First-principles data

At the DFT-r2SCAN level, neutral Ga_{Si} in BaGa3Si [I4mm, #107] (45-atom cell) shows a DOS within ~0.4 eV of E_F of 0.234 states/eV per atom. According to DFT-PBEsol, Se substituting for S (site 4 of 6) in TlSbP2S6 [P21] (1 in 24) (remark: doubtful: the cell isn't fully relaxed) has a theoretical largest gap near E_F of 1.636 eV and a theoretical E_LUMO − E_HOMO of 1.636 eV. In experiments on undoped TlSbP2S6 (P21), the band gap is 2.34 eV (powder, diffuse reflectance). At the r2SCAN+D3(BJ) level, the (010) surface of In2PSb [P21/m] (11.0 Å film) shows a work function φ of 4.27 eV. According to vdW-DF2, Mn_{Ni} in 2H-BaNiO3 [P63/mmc, #194] (1 in 12) has a theoretical largest gap near E_F of 1.194 eV and a theoretical E_LUMO − E_HOMO of 1.194 eV.